zirconium germanate (ZrGeO4) in C2/c, Bi(Ge), 1 of 4 replaced by DD-r²SCANH => computed widest gap near the Fermi level 2.475 eV, computed gap between filled and empty levels 1.605 eV, net spin moment of the cell 0.999 μB, largest spin moment on one atom 0.191 μB
InGa5N5Sb in P3m1, neutral V(Ga) (site 5 of 5), 36 atoms per supercell, pure elements as reference by DFT-HSE06 (remark: doubtful: it includes the strain energy of another functional's geometry) => defect formation energy 6.19 eV
scandium oxychloride (ScOCl) in Pmmn, 2D sheet, 3 ML by SG4 => electron affinity 3.91 eV
TiCu3 in P63/mmc, Li(Cu), 1 of 18 replaced by DFT-r2SCAN => lattice constant c 4.172 Å, mean distance from the doped site to its 12 nearest neighbours 2.646 Å, change in volume per atom 0.626 %
ZrIr2Ni in P4/mmm, Ag substituting for Ni, 1 in 8 by DFT (LDA) (remark: doubtful: it includes the strain energy of another functional's geometry) => substitution energy 0.98 eV
Hf2Ge in I4/mcm, (101) surface plane, 4.1 Å thick film by DFT-r2SCAN => computed band gap 0.00 eV; vs expt.: bulk Hf2Ge (I4/mcm): band gap = 0 eV (metallic, no gap)
Ca2MgO3 in P-3m1, (11-20) surface plane, 8.1 Å thick film by sX-LDA (remark: doubtful: it includes the strain energy of another functional's geometry) => surface energy 1.80 J/m2
CuHg2InSe4 in Cm by MS0 (remark: doubtful: it includes the strain energy of another functional's geometry) => energy of formation -0.30 eV/atom
Cs2KCrBr6 in Fm-3m, (110) surface, 11.8 Å film by DFT-PBEsol => net moment 0.30 μB/atom
IrPdGe2 in Pmn21, (100) surface, 10.9 Å film by DFT-HSE06 => density of states within about 0.2 eV of the Fermi level 0.239 states/eV per atom
Cd2HgTe3 in Pmn21, (100) surface plane, 6.9 Å thick film by DFT-HSE06 => computed smallest direct gap 1.917 eV
Hf2Zr2Nb3N7 in C2/m by optB88-vdW (remark: doubtful: it includes the strain energy of another functional's geometry) => energy of formation -1.83 eV/atom
Zr5Ga3 in I4/mcm, (101) surface plane, 9.5 Å thick film by DFT-PBEsol => density of states within about 0.2 eV of the Fermi level 1.182 states/eV per atom
AgCd2AlS4 in I-42m, (100) surface plane, 5.7 Å thick film by DFT-r2SCAN => computed band gap 1.88 eV
tetragonal SrHfO3 in I4/mcm, Ag substituting for Sr, 1 in 6 by DFT-r2SCAN => net spin moment of the cell 1 μB, largest spin moment on one atom 0.156 μB
Co3Si in P63/mmc, As(Si), 1 of 6 replaced by DFT-HSE06 (remark: doubtful: it includes the strain energy of another functional's geometry) => substitution energy 1.24 eV
SrIrSi in P4/nmm, (100) surface, 12.2 Å film by DFT-r2SCAN => mean distance to the nearest neighbour 2.602 Å, distance between the film's outermost nuclei 11.06 Å, shortest distance between two atoms 2.299 Å
Nb2CuZn3 in P63/mmc, (10-10) surface plane, 4.3 Å thick film by BEEF-vdW => work function 4.29 eV
InGeTe3 in P-31m by r²SCAN+rVV10 => shear modulus (Hill average) 15.45 GPa, Young's modulus (Hill average) 38.89 GPa, elastic constant C11 78.30 GPa, elastic constant C12 25.75 GPa, elastic constant C13 10.40 GPa, elastic constant C33 28.02 GPa
ordered ScTe0.25Se0.75 in Pmmm, neutral V(Sc) (site 1 of 3), supercell of 32 atoms by DFT-HSE06 => density of states within about 0.4 eV of the Fermi level 0.469 states/eV per atom
Ra2LuMoO6 in Fm-3m, (110) surface plane, 11.8 Å thick film by DFT-PBEsol => work function 2.96 eV
Pt4Ni4Ga in I4/mmm by PET-OMat-S (machine-learned potential) => lowest optical phonon at the zone centre (negative if imaginary) 93.23 cm⁻¹
HfNbCoSi2 in C2/m by MACE-MPA-0 (machine-learned potential) => bulk modulus 190 GPa
Ta3Cr in P4/mmm by DFT-r2SCAN => density of states within about 0.2 eV of the Fermi level 1.188 states/eV per atom, mean Fermi velocity 4.336 10⁵ m/s
super-Cmcm indium(III) antimonide, (110) surface plane, 13.0 Å thick film by MS1 (remark: doubtful: it includes the strain energy of another functional's geometry) => surface energy 0.58 J/m2
Cu4O3 in I41/amd, As(O) (site 2 of 2), 16.7% As doping by DFT-HSE06 (remark: doubtful) => net spin moment of the cell 1 μB, largest spin moment on one atom 0.697 μB
trirutile zinc tantalate, Hf(Ta), 1 of 8 replaced by DFT-HSE06 => computed widest gap near the Fermi level 4.396 eV, computed gap between filled and empty levels 0.000 eV; vs expt.: undoped ZnTa2O6 (Pbcn): band gap = 4.36 eV
KLiS in P4/nmm, (100) surface plane, 17.1 Å thick film by DFT-HSE06 => surface energy 0.44 J/m2
Ni3Fe in P4/nmm, (100) surface plane, 7.3 Å thick film by BLYP => density of states within about 0.2 eV of the Fermi level 1.374 states/eV per atom, spin polarisation near the Fermi level -78.08 %, largest spin moment on one atom 2.900 μB
V5WRu4 in P4/mmm, (110) surface plane, 8.5 Å thick film by DFT-HSE06 => density of states within about 0.2 eV of the Fermi level 0.607 states/eV per atom
Ca4PdN2 in Cmcm by DFT-PBEsol => shear modulus (Hill average) 33.70 GPa, Young's modulus (Hill average) 86.50 GPa, Poisson's ratio (Hill average) 0.283
W2TiMoTe8 in P-6m2, neutral Mo-on-Te antisite (site 2 of 4), 36-atom cell, from the pure elements by rev-vdW-DF2 (remark: doubtful: it includes the strain energy of another functional's geometry) => defect formation energy 3.58 eV